Calculated properties

## MgZnAl4O8 in F-43m
PBE+D3(BJ) results
remark: doubtful
hole mass (harmonic mean over directions): 1.081 m_e

## face-centered cubic Ti
PET-OMat-S (machine-learned potential) results
longitudinal speed of sound in a polycrystal: 5.337 km/s
transverse speed of sound in a polycrystal: 2.728 km/s
elastic Debye temperature: 352.2 K
lab value: Ti (P63/mmc): longitudinal speed of sound = 6260 m/s (293 K), transverse speed of sound = 3.11 km/s (polycrystal, 293 K); Ti (phase not stated): Debye temperature = 420 K (calorimetric, from low-temperature heat capacity)

## HfTi2N3 in Immm, orthorhombic, neutral hafnium on the titanium site, cell size N_atoms = 30
DFT-PBE results
mean outward shift of the defect site's first shell of neighbours: 0.027 Å
largest shift of a host atom: 0.052 Å

## PtNiAl2 in I4/mmm, (100) surface, 6.2 Å film
SevenNet-0 (machine-learned potential) results
surface energy: 1.13 J/m2

## In5AlAsNSb4 in Pm, monoclinic
PET-OMAD-S (machine-learned potential) results
bulk modulus: 49 GPa

## CaScPt4 in F-43m, cubic, neutral platinum on the scandium site, cell size N_atoms = 24
DFT (r2SCAN) results
density of states within about 0.4 eV of the Fermi level: 0.622 states/eV per atom

## LiAuS in Fddd, orthorhombic, bismuth at the sulfur position, 1 of 8 replaced
DFT-PBE results
lattice constant a: 9.196 Å
lattice constant b: 9.540 Å
lattice constant c: 11.08 Å
mean distance from the doped site to its 6 nearest neighbours: 2.875 Å
change in volume per atom: 4.355 %

## Ti2InC in P63/mmc, neutral Ti-on-In antisite, 32-atom cell, from the pure elements
DFT (LDA) results
defect formation energy: 1.43 eV

## PdNiInSb in Pmn21, orthorhombic, (100) surface plane, 5.5 Å thick
DFT (r2SCAN) results
density of states within about 0.2 eV of the Fermi level: 0.562 states/eV per atom

## ZnAl2Se4 in Ama2, orthorhombic, arsenic at the selenium position (next to 3 Al), dopant: As, 12.5%
DFT (r2SCAN) results
net spin moment of the cell: 1 μB
largest spin moment on one atom: 0.354 μB

## tetragonal GeO2, (110) surface plane, 9.4 Å thick
PET-MAD-S 1.6 (machine-learned potential) results
surface energy: 1.23 J/m2

## Sc3In2N5 in I4/mmm, tetragonal, (110) surface plane, 6.8 Å thick
DFT (LDA) results
remark: doubtful: it includes the strain energy of another functional's geometry
surface energy: 1.27 J/m2

## W2Ag in Fmmm, orthorhombic
DFT (LDA) results
volume: 15.6 Å³/atom

## ZrRuP in P31m, trigonal, neutral phosphorus on the ruthenium site, 27-atom supercell, referenced to the pure elements
DFT-PBEsol results
defect formation energy: 1.03 eV

## W2MoS6 in Cm, sheet, 1 layer
DFT-PBE results
calculated smallest direct gap: 1.821 eV

## In2Al3AsSb4 in R3m, rhombohedral
MACE-MPA-0 (machine-learned potential) results
lowest optical phonon at the zone centre (negative if imaginary): 27.87 cm⁻¹

## Cs4Hg2Te3S in Pm, monoclinic
PET-MAD-S 1.6 (machine-learned potential) results
energy of formation: -0.97 eV/atom

## Sb2SeTe2 in R3m, rhombohedral
GLLB-SC results
calculated band gap: 0.34 eV
lab value: Sb2SeTe2 (R-3m): band gap = 0.34 eV (296 K, optical transmission)

## Hf4PtS8Te2, freestanding sheet
r2SCAN+rVV10 results
ionization energy: 5.10 eV

## cubic GaAs, (110) surface plane, 12.2 Å thick
revPBE+D3 results
ionization energy: 4.74 eV
lab value: ionisation energy = 5.47 eV (single crystal, (110) face, cleaved surface, photoelectric yield spectra)

## Sn3SSe2 in P-3m1, trigonal, (10-10) surface plane, 7.2 Å thick
hybrid DFT (HSE06) results
electron affinity: 4.11 eV

## Cu2CdSnTe2S2 in Fmm2, orthorhombic
PET-OMAD-S (machine-learned potential) results
shear modulus (Hill average): 18.31 GPa
Young's modulus (Hill average): 49.67 GPa
Poisson's ratio (Hill average): 0.357

## α-SrSi2, neutral boron interstitial defect, Sr-rich limit, 24-atom supercell
PET-OMAD-S (machine-learned potential) results
defect formation energy: 2.08 eV

## BiSbTe4 in C2/m, monoclinic, (010) surface plane, 4.6 Å thick
DFT (r2SCAN) results
remark: doubtful: it includes the strain energy of another functional's geometry
surface energy: 0.20 J/m2

## SrRuO3 in Imma
DFT-PBE results
density of states within about 0.4 eV of the Fermi level: 0.474 states/eV per atom
spin polarisation near the Fermi level: -35.35 %
largest spin moment on one atom: 1.360 μB
lab value: SrRuO3 (Pnma): ordered moment = 1.4 μB (for Ru, neutron powder diffraction)

## Ta2AsP in Imm2, orthorhombic
DFT (LDA) results
remark: doubtful: it includes the strain energy of another functional's geometry
energy of formation: -0.80 eV/atom

## NiTeSe in P3m1, trigonal, (11-20) surface plane, 7.4 Å thick
revPBE results
density of states within about 0.2 eV of the Fermi level: 0.690 states/eV per atom

## Si2CGe in R3m
revPBE results
remark: doubtful: it includes the strain energy of another functional's geometry
energy of formation: 0.39 eV/atom

## GaAl2P3 in P3m1, trigonal, germanium at the gallium position, dopant: Ge, 11.1%
DFT-PBEsol results
lattice constant a: 3.863 Å
lattice constant c: 9.438 Å
mean distance from the doped site to its 4 nearest neighbours: 2.367 Å
change in volume per atom: -0.141 %

## YScInN3, (010) film, about 7 Å thick (on the ordered crystal's own axes)
HSEsol results
calculated band gap: 2.24 eV

## chalcopyrite AgAlTe2
DFT-PBE results
energy of formation: -0.36 eV/atom

## SnGeSe2 in Pmc21, orthorhombic, neutral germanium self-interstitial, 32-atom supercell, referenced to the pure elements
DFT (LDA) results
remark: doubtful: it includes the strain energy of another functional's geometry
defect formation energy: 1.46 eV